Simulation summary

1. Ta2Co (I4/mcm): PBE a 6.132 Å, lattice parameter c 4.981 Å, calculated density 14.93 g/cc, mean nearest-neighbour distance 2.575 Å, shortest interatomic distance 2.491 Å; vs measured: a = 6.116, c = 4.969 Å (diffraction)
2. WGeSi (P4/nmm): PBEsol a 3.252 Å, lattice parameter c 8.029 Å
3. tetragonal Bi2Pd, (001) biaxial strain, ε∥ = -1.2%: PBE+D3(BJ) a 3.334 Å, lattice parameter c 12.87 Å; vs measured: unstrained Bi2Pd (tetragonal beta phase, I4/mmm): a = 3.369, c = 12.98 Å (single crystal, X-ray diffraction)
4. stannite copper cadmium germanium selenide: r2SCAN a 5.777 Å, lattice parameter c 11.08 Å; vs measured: a = 5.747 Å (α, stannite type)
5. bcc iron (Im-3m): PBE a 2.834 Å; vs measured: a = 2.866 Å (α, cI2, 298 K)
6. CdZnSSe (R3m), gallium substituting for zinc (next to 4 S), 1-in-8 replacement: r2SCAN a 4.077 Å, lattice parameter c 40.44 Å, average of the 4 shortest interatomic distances from the doping site 2.474 Å, relative variation of the volume per atom 1.282 %
7. VSi2 (vanadium disilicide), (0001)-oriented film, ca. 8 Å thick: PBEsol a 4.537 Å, unit cell dimension b 7.858 Å, mean nearest-neighbour distance 2.467 Å, vertical distance between the top and bottom atoms 6.422 Å
8. BC17, two-dimensional structure: PBE a 7.473 Å, vertical distance between the top and bottom atoms 0.000 Å